DFT results

Compound; Symmetry; observed; Method; Remark; Result
Co2GeHfSi; No. 63; -; SevenNet-l3i5 (machine-learned potential); -; "Voigt–Reuss–Hill shear modulus 46.58 GPa; aggregate Young's modulus Y (VRH) 128.6 GPa; max. Γ phonon freq. (computed cell) 412.1 cm-1; mixing energy relative to Co2HfSi2 and Co2HfGe2 in the I4/mmm structure -15.06 meV per atom; VRH Poisson's ratio 0.380; speed of sound (longitudinal, polycrystalline) 5.044 km/s"
CuF3Na; No. 62; -; SevenNet-0+D3(BJ) (machine-learned potential); doubtful: it relaxed to a cell whose proportions differ from the given one's by over 8%; "Voigt–Reuss–Hill shear modulus 18.59 GPa; aggregate Young's modulus Y (VRH) 51.06 GPa; VRH Poisson's ratio 0.373; speed of sound (longitudinal, polycrystalline) 4.734 km/s; transverse sound velocity vt of the polycrystalline aggregate 2.128 km/s; Debye temperature from elastic constants 315.6 K"
Cl8F3HLa4; No. 44; -; SevenNet-0+D3(BJ) (machine-learned potential); -; "Voigt–Reuss–Hill shear modulus 14.06 GPa; aggregate Young's modulus Y (VRH) 36.20 GPa; max. Γ phonon freq. (computed cell) 1214 cm-1; mixing energy relative to LaHCl2 and LaFCl2 in the P63/mmc structure 4.123 meV per atom; VRH Poisson's ratio 0.288"
Co2Ge2Zr; No. 69; -; PET-OMat-S (machine-learned potential); -; "Voigt–Reuss–Hill shear modulus 68.28 GPa; aggregate Young's modulus Y (VRH) 178.8 GPa; VRH Poisson's ratio 0.310; speed of sound (longitudinal, polycrystalline) 5.568 km/s; transverse sound velocity vt of the polycrystalline aggregate 2.923 km/s; Debye temperature from elastic constants 397.1 K"
La4Pd4Zn3Sn; Pm; -; PET-MAD-S 1.6 (machine-learned potential); -; "Voigt–Reuss–Hill shear modulus 18.43 GPa; aggregate Young's modulus Y (VRH) 50.58 GPa; max. Γ phonon freq. (computed cell) 162.2 cm-1; mixing energy relative to LaPdZn and LaPdSn in the Pnma structure 18.81 meV per atom; VRH Poisson's ratio 0.373; speed of sound (longitudinal, polycrystalline) 3.360 km/s"
CN4Ti5; No. 139; CN4Ti5 (alloy, Fm-3m): Young's modulus = 451 GPa (298 K, sound velocity); PET-MAD-S 1.6 (machine-learned potential); -; "Voigt–Reuss–Hill shear modulus 161.4 GPa; aggregate Young's modulus Y (VRH) 398.3 GPa; elastic constant C11 450.8 GPa; elastic constant C12 193.5 GPa; elastic constant C13 105.5 GPa; elastic constant C33 534.0 GPa"
RhCu3Al6; P3m1; -; PET-MAD-S 1.6 (machine-learned potential); -; "Voigt–Reuss–Hill shear modulus 76.18 GPa; aggregate Young's modulus Y (VRH) 188.1 GPa; elastic constant C11 213.7 GPa; elastic constant C12 77.66 GPa; elastic constant C13 47.26 GPa; elastic constant C33 293.2 GPa"
BaCrNbO6Sr; No. 216; -; DFT (r2SCAN); not the ground state; "Voigt–Reuss–Hill shear modulus 111.7 GPa; aggregate Young's modulus Y (VRH) 277.0 GPa; maximum local spin moment 2.767 μB; VRH Poisson's ratio 0.240; speed of sound (longitudinal, polycrystalline) 7.323 km/s; transverse sound velocity vt of the polycrystalline aggregate 4.282 km/s"
Li4SnPbS4Se2; Cm; -; PET-OMAD-S (machine-learned potential); -; "Voigt–Reuss–Hill shear modulus 12.81 GPa; aggregate Young's modulus Y (VRH) 33.58 GPa; max. Γ phonon freq. (computed cell) 390.1 cm-1; mixing energy relative to Li2SnS2Se and Li2PbS2Se in the Cmc21 structure 0.125 meV per atom; VRH Poisson's ratio 0.310; speed of sound (longitudinal, polycrystalline) 3.500 km/s"
Hf4MgN8Zn3; No. 5; -; SevenNet-0+D3(BJ) (machine-learned potential); -; "Voigt–Reuss–Hill shear modulus 53.41 GPa; aggregate Young's modulus Y (VRH) 144.0 GPa; max. Γ phonon freq. (computed cell) 720.2 cm-1; mixing energy relative to ZnHfN2 and MgHfN2 in the I-42d structure 2.047 meV per atom; VRH Poisson's ratio 0.348; speed of sound (longitudinal, polycrystalline) 5.384 km/s"
AuAlS2; P42/m; -; MACE-MPA-0 (machine-learned potential); -; "Voigt–Reuss–Hill shear modulus 6.48 GPa; aggregate Young's modulus Y (VRH) 15.20 GPa; elastic constant C11 13.96 GPa; elastic constant C12 -4.29 GPa; elastic constant C13 4.77 GPa; elastic constant C33 57.82 GPa"
Au5In4Ni; No. 12; -; MACE-MPA-0 (machine-learned potential); -; "Voigt–Reuss–Hill shear modulus 18.35 GPa; aggregate Young's modulus Y (VRH) 50.91 GPa; VRH Poisson's ratio 0.387; speed of sound (longitudinal, polycrystalline) 2.916 km/s; transverse sound velocity vt of the polycrystalline aggregate 1.250 km/s; Debye temperature from elastic constants 151.8 K"